Computed values

r²SCAN+D3(BJ)-ATM predicts that rutile (TiO2) has a static relative permittivity of 361.6. In the lab, it shows a static permittivity of 96 (rutile, 293 K, at 3 GHz).
r2SCAN predicts that post-perovskite MgGeO3 has a static relative permittivity of 20.5. In experiments on MgGeO3 (Pbca), the static permittivity is 6.8 (polycrystal, microwave dielectric measurement).